HSE gives O48Sn15Sr16Zr [I4/m] a volume per atom of 13 A^3/atom.
r²SCAN predicts that Sc2TcSi2 [P4/mbm] has a volume per atom of 17 A^3/atom.
r²SCAN gives Mg8Pb [I4/mmm] a volume per atom of 23 A^3/atom.
PBE0 gives Al7Cu4O16Sb [P2/m] a volume per atom of 10 A^3/atom.
r²SCAN gives Si2ON2 (disilicon dinitride oxide) [Cmc2_1] a volume per atom of 12 A^3/atom. Measurements on Si2ON2 (Cmc21) find a volume of 11.81 Å³/atom (diffraction).
r²SCAN+rVV10 predicts that MnP-type iron arsenide has a volume per atom of 14 A^3/atom. As measured, it has a volume of 13.81 Å³/atom (diffraction).
r²SCANh gives ordered Hg0.4Cd0.4Zn0.2Te [I-4m2] a volume per atom of 34 A^3/atom.
r²SCAN+rVV10 predicts that SiSe (silicon monoselenide) [Cmc2_1] has a volume per atom of 24 A^3/atom.
r²SCAN predicts that α-aluminum oxyhydroxide has a volume per atom of 7 A^3/atom. Experimentally, it has a volume of 7.37 Å³/atom (diffraction).
r²SCAN+rVV10 predicts that K2MnS2 [Ibam] has a volume per atom of 26 A^3/atom. Experiment gives K2MnS2 (Ibam) a volume of 27.06 Å³/atom (diffraction).
r²SCAN predicts that Pd5InSe2 [I4/mmm] has a volume per atom of 19 A^3/atom.
r²SCAN gives CTiZr [C2/m] a volume per atom of 15 A^3/atom.